[r2SCAN+U] ZnMn₂OF₄ (Imm2, No. 44): cell volume per atom = 12.3 Å3/atom
[DFT-r2SCAN] Ce₂NTe (R3̄m, No. 166): cell volume per atom = 23.7 Å3/atom
[DFT-r2SCAN] CsAsF₆ (R3̄m, No. 166): electronic contribution to the dielectric constant from r2SCAN = 2.02
[r2SCAN+U] LiNiSbO₄ (Imma, No. 74): largest atomic magnetic moment = 1.69 μ_B, saturation magnetisation μ_0M_s = 0.00 T, energy by which FM order is favored over the best competing order = -5 meV per magnetic atom
[DFT-r2SCAN] Fe₃Co₃Ge₂ (Pn3̄m, No. 224): largest atomic magnetic moment = 2.96 μ_B, saturation magnetisation μ_0M_s = 1.41 T, Fermi-level spin polarization magnitude = 27 %, energy by which FM order is favored over the best competing order = 116 meV per magnetic atom
[r2SCAN+U] Li₃Cr₂O₅ (P1, No. 1): cell volume per atom = 8.4 Å3/atom
[DFT-r2SCAN] Ba2Mn3As2O2 (I4/mmm): cell volume per atom = 19.7 Å3/atom
[r2SCAN+rVV10] pyrite-type MnSe₂: largest atomic magnetic moment = 4.31 μ_B, saturation magnetisation μ_0M_s = 0.00 T, energy by which FM order is favored over the best competing order = -114 meV per magnetic atom [experiment: ordered moment = 5 μB (cubic, for Mn, 4.2 K); MnSe2 (P-3m1): saturation moment per atom = 1.3 μB (monolayer, film, approximate, MBE-grown on GaSe-seeded GaAs)]
[r2SCAN+U] Ra₂FeO₃I (P4/nmm, No. 129): largest atomic magnetic moment = 3.73 μ_B, saturation magnetisation μ_0M_s = 0.00 T, energy by which FM order is favored over the best competing order = -125 meV per magnetic atom
[r2SCAN+rVV10] AsCl2F (P212121): theoretical density = 2.92 g/cm³, decomposition energy ΔEd (compound minus competing phases) = 24 meV/atom, E_coh = 2.99 eV per atom
[r2SCAN+rVV10] NaHoF₄ (P4/mmm, No. 123): cell volume per atom = 12.6 Å3/atom
[DFT-r2SCAN] NiAs-type BeTe: cell volume per atom = 19.4 Å3/atom
[r2SCAN+U+rVV10] ScMoIBr₅ (Pmma, No. 51): magnetic moment = 0.00 μ_B/atom
[DFT-PBE] Ta4OsC3 (P63/mmc): cell volume per atom = 12.6 Å3/atom
[r2SCAN+rVV10] RbGa4As2 (Cmce): cell volume per atom = 25.0 Å3/atom
[DFT-PBE] NbS₂Br₂ (C2/m, No. 12): theoretical density = 3.53 g/cm³, decomposition energy ΔEd (compound minus competing phases) = -20 meV/atom, E_coh = 4.05 eV per atom
[spin-polarised G0W0 from HSE06] cubic Rb₂KFeF₆, start: HSE06: energy of the lowest unoccupied d state relative to the CBM (G0W0 on HSE06) = 0.00 eV
[DFT-r2SCAN] zircon-type CaCrO₄: theoretical density = 3.17 g/cm³, decomposition energy ΔEd (compound minus competing phases) = -173 meV/atom, E_coh = 5.35 eV per atom [experiment: density = 3.14 g/cm³ (chromatite)]
[DFT-PBE] V3P (Pm-3n): modulus of rigidity (G) = 126.8 GPa, Young modulus = 317 GPa
[PBE0] PbLuAgF₆ (P3̄, No. 147): magnetic moment = 0.00 μ_B/atom
[DFT-PBE] VFe₂B (Fm3̄m, No. 225): modulus of rigidity (G) = 126 GPa, Young modulus = 329 GPa
[DFT-r2SCAN] Sr₂Cd(CN)₆ (C2, No. 5): cell volume per atom = 19.6 Å3/atom
[DFT-r2SCAN] AgBaSF (P4/nmm, No. 129): cell volume per atom = 21.1 Å3/atom
[DFT-HSE06] BaLaCuSe₃ (Cmcm, No. 63): magnetic moment = 0.00 μ_B/atom
[DFT-PBE] PtIn (P2₁3, No. 198): ΔHf = -0.42 eV per atom
[DFT-r2SCAN] Mn₃O(CN₂)₂ (R3m, No. 160): ΔHf = -0.59 eV per atom
[r2SCAN+rVV10] AgIn3Sb2Te2 (Cm): B0 = 43 GPa
[r2SCAN+rVV10] RbPbCl3 (Pnma): cell volume per atom = 30.1 Å3/atom
[DFT-r2SCAN] Li3Ni7Zn2B6 (C222): cell volume per atom = 9.8 Å3/atom
[r2SCAN+rVV10] NaOsO3 (Pnma): largest atomic magnetic moment = 1.03 μ_B, saturation magnetisation μ_0M_s = 0.00 T, energy by which FM order is favored over the best competing order = -199 meV per magnetic atom [experiment: ordered moment = 1 μB (for Os, by neutrons and x-rays)]
[DFT-HSE06] BaAgP₇ (P2₁, No. 4): computed E_gap = 2.24 eV
[r2SCAN+U] NiFeF₆ (P1̄, No. 2): theoretical density = 3.86 g/cm³, decomposition energy ΔEd (compound minus competing phases) = 31 meV/atom